DFT results

With r²SCAN, we obtain for wurtzite cadmium(II) telluride a calculated band gap of 1.2 eV. Experimentally, CdTe (wurtzite, P63mc) has a band gap of 1.53 eV (nanostructure, micro-photoluminescence).
Calculations on the (110) surface of BaSrBiCl (P4/mmm) (13.2 Å film) with HSE06 yield a calculated band gap of 0.8 eV.
With HSE06@PBE, we obtain for a sheet of Ge2PBr (Pmn21) (2 layers) a calculated band gap of 1.6 eV.
Calculations on ordered Sn$_{0.25}$Ge$_{0.75}$ (R3m, #160) with GGA-PBE yield a calculated band gap of 0.0 eV.